Calculated properties

ZnCuMo2O8 (space group P-1) (at 16 GPa) was studied in r2SCAN, where its net moment equals 0.08 μB per atom. Within HISS, MnPt2Co3 (space group C2/m) (-0.75% uniaxial strain along [010]) is found to have a net moment of 1.83 μB per atom. TiIrCo4 (space group F-43m) was studied in WC, where its net moment equals 0.96 μB per atom. Within PBEsol+U+SOC, NpBr3 (space group P63/m) is found to have a net moment of 0.91 μB per atom. VWS3Se (space group R3m) (on the lattice of NbWS3Se) was studied in vdW-DF2, where its net moment equals 0.15 μB per atom. Within BEEF-vdW, TaNi4 (space group R-3m) is found to have a net moment of 0.33 μB per atom. Within HSE06, gamma-MnS (at 1 GPa) (remark: not the ground state) is found to have a net moment of 2.50 μB per atom. Ti2VSn (space group P42/mmc) was studied in HSE06, where its net moment equals 0.00 μB per atom. KNaMnCl6 (space group C2) (spins 120° spiral) was studied in PBEsol+U, where its net moment equals 0.00 μB per atom. Au4MnTe4 (space group I-42m) was studied in AM05, where its net moment equals 0.44 μB per atom. TlCrF6 (space group R-3) (+1.5% biaxial strain in the (0001) plane) was studied in LDA+U, where its net moment equals 0.38 μB per atom. NiFe2TiO6 (space group R3) was studied in r2SCAN-L, where its net moment equals 0.56 μB per atom. Fe3PtPd2Ni2 (space group Amm2) (+1% biaxial strain in the (010) plane, other dimensions held) was studied in PBEsol, where its net moment equals 1.36 μB per atom. Mo4IrCoSi2 (space group P-4m2) was studied in PBEsol, where its net moment equals 0.15 μB per atom. Within r2SCAN, Hf2Re3Fe (space group R-3m) is found to have a net moment of 0.51 μB per atom. Within AM05, ZrMnZn3Hg (space group R3m) (+2.4% uniaxial strain along [0001]) is found to have a net moment of 0.22 μB per atom. Within PBEsol+SOC, EuHg (space group R-3m) is found to have a net moment of 3.63 μB per atom. Within LDA, UAs (space group Pm-3m) is found to have a net moment of 1.16 μB per atom. Fe6GaGe (space group P-6m2) (-2% biaxial strain in the (0001) plane) was studied in PBEsol, where its net moment equals 1.52 μB per atom. Within r2SCAN, MnFe5CoGe (space group P2/m) (P2/m order with 29% unlike pairs) is found to have a net moment of 2.19 μB per atom. MnGaGe (space group P4/nmm) (spins alternating (100) planes) was studied in PBEsol, where its net moment equals 0.00 μB per atom. Experimentally, MnGaGe (Cu2Sb type, P4/nmm) has a saturation moment per atom of 0.553 μB. FePd7 (space group Fm-3m) (+1.5% biaxial strain in the (110) plane) was studied in LDA, where its net moment equals 0.62 μB per atom. NpAsS (space group P4/nmm) (+1.5% biaxial strain in the (001) plane, other dimensions held) was studied in HISS (remark: doubtful: the k-mesh, or the interpolation on it, may be too coarse), where its net moment equals 1.24 μB per atom. Within HSE06, K2BaMnV2O8 (space group P-3m1) (+2% biaxial strain in the (11-20) plane) is found to have a net moment of 0.36 μB per atom. Within BEEF-vdW, BaEuIrZn6 (space group P3m1) (on the lattice of BaCaIrZn6) is found to have a net moment of 0.78 μB per atom. FeMnPt3Ni (space group P4mm) (at 6 GPa) was studied in WC (remark: not the ground state), where its net moment equals 1.15 μB per atom. TiFe2In (space group P4/mmm) (spins parallel) was studied in r2SCAN, where its net moment equals 0.96 μB per atom. Within r2SCAN, Sr5Co2TaO10 (space group P1) is found to have a net moment of 0.28 μB per atom. Ce2MoO6 (space group I-42m) was studied in rMS-RPBEl, where its net moment equals 0.22 μB per atom. CoNiO3 (space group R-3) was studied in optB88-vdW, where its net moment equals 0.20 μB per atom. Within PBEsol, Mn2Mo3Pt2Ni3 (space group P4/mmm) (+1% biaxial strain in the (110) plane) (remark: doubtful: a reported test of magnetic order or of stability may not show what is said of it) is found to have a net moment of 0.76 μB per atom. Within PBEsol, Fe2AlB2 (space group Cmmm) (+1.8% shear strain between [100] and [001]) is found to have a net moment of 0.47 μB per atom. Experiment gives unstrained Fe2AlB2 (Cmmm) a saturation moment per atom of 0.48 μB (2 K, saturation magnetisation).